DFT results

Calculations on Co<sub>2</sub>SiSe<sub>4</sub> (No. 50) with r2SCAN+rVV10 yield a magnetization M of 0.00 Bohr magnetons per atom.
With HSE06, we obtain for Lu3CrO6 (R-3) an electronic band gap at the HSE06 level of 4.89 eV.
With r2SCAN, we obtain for zinc beryllium nitride (ZnBe<sub>2</sub>N<sub>2</sub>) (No. 160) a formation enthalpy of -0.77 eV/atom.
With HSE06, we obtain for Cs<sub>4</sub>Sn<sub>3</sub>I<sub>2</sub>Br<sub>10</sub> (No. 8) a calculated band gap of 0.80 eV.
With PBE, we obtain for Zn<sub>3</sub>(SO<sub>4</sub>)S<sub>2</sub> (No. 4) a calculated minimum direct band gap of 2.66 eV.
With a test of r2SCAN+U+rVV10's magnetic order (no splitting calculated), we obtain for distorted infinite-layer CaFeO<sub>2</sub> a mean AM spin splitting at the HSE06 level of 0.000 eV.
With r2SCAN, we obtain for ReCoAl<sub>2</sub> intermetallic (No. 225) a volume per atom of 12.9 A^3/atom.
Calculations on potassium nitride (KN<sub>3</sub>) (No. 12) with HSE06 yield a calculated band gap of 5.57 eV.
Calculations on Co4As9Te3 (R3) with PBE yield a magnetization M of 0.00 Bohr magnetons per atom.
Calculations on lithium beryllium nitride (LiBeN) (No. 62) with HSE06 yield a formation enthalpy of -0.89 eV/atom.
With r2SCAN+rVV10, we obtain for GdNiZnGa<sub>3</sub> intermetallic (No. 51) a modulus of rigidity of 61 GPa and a modulus of elasticity of 153 GPa.
With PBE, we obtain for cubic antiperovskite K<sub>3</sub>OI a volume per atom of 31.1 A^3/atom. In the lab, it shows a volume of 29.49 Å³/atom (diffraction).
With r2SCAN+rVV10, we obtain for cesium silver gold sulfide (CsAgAu<sub>2</sub>S<sub>2</sub>) (No. 12) a volumetric mass density of 6.92 g cm⁻³, an energy above the convex hull of competing phases of -10 meV atom⁻¹ and an E<sub>coh</sub> of 3.48 eV/atom.
With HSE06, we obtain for Lu(OH)<sub>3</sub> (No. 161) a calculated band gap of 6.07 eV.
With r2SCAN+rVV10, we obtain for lead manganese oxide (PbMnO<sub>3</sub>) (No. 227) a volumetric mass density of 8.47 g cm⁻³, an energy above the convex hull of competing phases of 144 meV atom⁻¹, an E<sub>coh</sub> of 4.68 eV/atom and a density of states at the Fermi energy of 0.56 per eV per atom.
Calculations on strontium palladium silicide (SrPdSi<sub>3</sub>) (No. 107) with r2SCAN yield a contribution of silicon p states to the DOS at the Fermi energy of 0.200 per eV per atom of any kind.
With r2SCAN+U, we obtain for FeP<sub>2</sub>O<sub>6</sub> (No. 121) a calculated band gap of 3.21 eV.
With r2SCAN, we obtain for polar LiOsO<sub>3</sub> a magnetization M of 0.00 Bohr magnetons per atom.
Calculations on RbNdS2 (R-3m) with r2SCAN+rVV10 (remark: 4f moments left out) yield a magnetization M of 0.00 Bohr magnetons per atom.
Calculations on La2Be2TiO7 (P21) with r2SCAN yield a volumetric mass density of 5.02 g cm⁻³, an energy above the convex hull of competing phases of 103 meV atom⁻¹ and an E<sub>coh</sub> of 6.68 eV/atom.
Calculations on barium silver titanium sulfide (BaAg<sub>2</sub>TiS<sub>4</sub>) (No. 121) with HSE06 yield a calculated band gap of 1.45 eV.
Calculations on matlockite-type PbIF with PBE yield a formation enthalpy of -1.50 eV/atom.
Calculations on SbS2ClF6 (Cm) with rev-vdW-DF2 yield a calculated band gap of 2.36 eV.
Calculations on NbVB4 (Immm) with r2SCAN yield a formation enthalpy of -0.73 eV/atom.
With r2SCAN+U, we obtain for MnAs<sub>2</sub>O<sub>6</sub> (No. 15) a volume per atom of 13.6 A^3/atom.
With r2SCAN, we obtain for CeYb4O5 (I4/m) a calculated band gap of 0.00 eV.
With PBE, we obtain for Ni<sub>9</sub>Se<sub>2</sub>S<sub>6</sub> (No. 139) a volumetric mass density of 5.54 g cm⁻³, an energy above the convex hull of competing phases of 7 meV atom⁻¹, an E<sub>coh</sub> of 4.26 eV/atom and a density of states at the Fermi energy of 1.08 per eV per atom.
With r2SCAN, we obtain for Na<sub>2</sub>SiH<sub>6</sub> (No. 225) a formation enthalpy of -0.14 eV/atom.
Calculations on sodium barium nickel hydride (NaBaNiH<sub>3</sub>) (No. 194) with r2SCAN yield a volume per atom of 14.4 A^3/atom.
With r2SCAN, we obtain for sodium iron oxide (Na<sub>3</sub>Fe<sub>4</sub>O<sub>8</sub>) (No. 1) a maximum magnetic moment on an individual atom of 3.45 μB, a volume magnetization μ<sub>0M</sub> of 0.05 T and an E(lowest non-FM order) − E(FM) of -392 meV per magnetic atom.
Calculations on MgBeF4 (I-4) with r2SCAN+rVV10 yield a volume per atom of 17.6 A^3/atom.
Calculations on CuF3 (R-3c) (compare: mixture) with PBEsol against the same mixture yield a formation energy with respect to competing phases (PBEsol) of -102 meV atom⁻¹.